| formula | space group | system | theory | remark | result | measured |
|---|---|---|---|---|---|---|
| tetragonal silver tetraiodocadmate | I-42m | - | r2SCAN+rVV10 and r2SCAN | - | max. thickness-shear k² 10.4 %; highest transverse thin-film piezoelectric coefficient e31,f 0.25 C/m2; largest energy harvesting figure of merit e31,f²/ε 1.0 GPa | - |
| FeVMoO7 | P-1 | - | r2SCAN+U | without LO-TO splitting | highest-frequency Γ mode without LO–TO splitting 1003 cm^-1 | highest zone-centre phonon = 979 cm⁻¹ (powder, FT-Raman spectroscopy) |
| SrCaMgSi2O7 | P2_1 | - | r2SCAN | - | average on-site force constant of Sr 113 N/m; average on-site force constant of Ca 103 N/m; average on-site force constant of Mg 241 N/m; average on-site force constant of Si 765 N/m; average on-site force constant of O 300 N/m | - |
| ordered Ga0.25Al0.75N | Cm | 300 K | r2SCAN | - | κL,a 130 W/(m K); lattice contribution to the b-axis thermal conductivity 170 W/(m K); phonon thermal conductivity parallel to c 140 W/(m K) | - |
| MgInAlO4 | P4_122 | 300 K | r2SCAN | - | 50% thermal conductivity accumulation frequency at 100 nm grain size 100 cm^-1; 90% thermal conductivity accumulation frequency at 100 nm grain size 266 cm^-1 | - |
| K2MgZr2Se6 | C2/m | - | r2SCAN+rVV10 | - | constant-volume specific heat capacity at 298 K 0.346 kJ/(kg K) | - |
| Sc3CrO6 | R-3 | 300 K | r2SCAN+U | - | median mean free path of heat carriers 62 nm; median group velocity vg of the heat carriers 4.4 km s⁻¹; thermal-conductivity-weighted median phonon lifetime 13 ps | - |
| Sr2In2O5 | C2/m | - | r2SCAN | - | ΔHf -2.32 eV atom⁻¹ | - |
| CdSnSbAs | I2_12_12_1 | - | HSE06 + SOC | - | intrinsic a-axis thermopower at 300 K -72 μV/K; intrinsic a-axis thermopower at 600 K -63 μV/K; intrinsic a-axis thermopower at 900 K -63 μV/K; intrinsic b-axis thermopower at 300 K -68 μV/K; intrinsic b-axis thermopower at 600 K -61 μV/K; intrinsic b-axis thermopower at 900 K -63 μV/K | - |
| BaAlSiH | P3m1 | 600 K | r2SCAN | - | third-order force as a percentage of the second-order force for classical thermal displacements 28; percentage contribution of four-phonon processes to the scattering of heat-carrying phonons 10; percentage of κ_lat carried by phonon coherences 2 | - |
| LaGaF6 | Fm-3m | electrons in the conduction band | HSE06 + SOC | - | Seebeck coefficient at 300 K and a carrier concentration of 1e+18 cm⁻³ -442 μV/K; Seebeck coefficient at 300 K and a carrier concentration of 1e+19 cm⁻³ -248 μV/K; Seebeck coefficient at 300 K and a carrier concentration of 1e+20 cm⁻³ -88 μV/K | - |
| CaAg2SnS4 | I-42m | holes | HSE06 + SOC | - | Seebeck coefficient at 600 K and a carrier concentration of 1e+18 cm⁻³ 734 μV/K; Seebeck coefficient at 600 K and a carrier concentration of 1e+19 cm⁻³ 536 μV/K; Seebeck coefficient at 600 K and a carrier concentration of 1e+20 cm⁻³ 342 μV/K; Seebeck coefficient at 600 K and a carrier concentration of 1e+21 cm⁻³ 167 μV/K | - |